DFT results

Formula, Space group, Case, Theory, Remark, Calculated minimum direct band gap [eV], observed
Al3As2Sb, Cm, -, PBE0@PBE, -, 2.392, -
Cu2InAlS4, P-3m1, -, r2SCAN+D3(BJ), -, 1.528, -
ordered ZnS0.5Se0.5, P-4m2, -, vdW-DF-cx, -, 1.737, -
CsPbBr3, Amm2, -, DFT (PBEsol), -, 1.639, -
AuHO2, -, "2D form, uniaxial strain εxx = +0.75%, x ∥ shortest lattice vector", PBE0@PBE, -, 4.174, -
ordered Sr0.5Ca0.5TiO3, P4mm, "under biaxial strain of +3.6% in the (001) plane, other dimensions fixed", DFT (PBEsol), -, 2.308, -
CdHg3Zn2S6, P3m1, -, LAK, -, 0.889, -
4H-SiC, -, relaxed from P63mc polymorph 2, DFT (PBEsol), -, 3.239, "SiC (cubic, F-43m): smallest direct gap = 6.0 eV (300 K)"
LaAs3O9, C2221, on the lattice of LaP3O9, PBE0@PBE, -, 5.847, -
ordered Hf0.25Zr0.75O2, P-4m2, -, GLLB-SC, -, 7.311, -
Sr2CaMoO6, Fm-3m, -, GW (G0W0@PBE), -, 3.514, "Sr2CaMoO6 (P21/c): band gap = 2.7 eV (powder, diffuse reflectance)"
cubic TiO2, Fm-3m, -, WC, -, 1.813, "TiO2 (anatase, I41/amd): smallest direct gap = 3.98 eV (experiment quoted from earlier work)"
AgMg2GaSe4, Pmn2_1, +3.6% biaxial strain parallel to (010), DFT (PBEsol), -, 1.077, -
K4PI, R-3m, -, HSE06 hybrid DFT, -, 0.698, -
cubic BaZrO3, Pm-3m, -0.8% biaxial strain parallel to (110), GW (G0W0@LDA), -, 4.982, "unstrained BaZrO3 (cubic perovskite, Pm-3m): smallest direct gap = 4.86 eV (UV-visible transmittance)"
YbMg2Sb2, P-3m1, -1.5% biaxial strain in the (0001) plane, HSE06 hybrid DFT, 4f levels left out, 2.379, -
2H-WSSe, P6_3mc, -, TPSS, -, 1.735, "WSSe (alloy, P63/mmc): optical gap = 1.77 eV (1 layer, micro-photoluminescence peak)"
YGa5N6, P3m1, -, HSE06 hybrid DFT, -, 2.969, -
Ag5PS4I2, Amm2, "under biaxial strain of +2% in the (001) plane, other dimensions fixed", HSE06@PBE, -, 2.365, -
ordered MgSe0.25Te0.75, P3m1, "under biaxial strain of +1% in the (0001) plane, other dimensions fixed", HSE06@PBE, -, 2.669, -
ordered Cd0.25Mg0.25Zn0.5Te, Pmm2, "uniaxial [010] strain of +4.5%, laterally clamped", HSE06@PBE, -, 1.576, -
ordered In0.5Ga0.5AlSe3, R3, -, DFT (PBEsol), -, 0.350, -
rhombohedral KNbO3, -, +2% biaxial strain parallel to (0001), GW (G0W0@PBEsol), -, 5.338, -
SnGe3S2Se2, Pm, +1.2% uniaxial strain along [010], PBEsol0, -, 2.113, -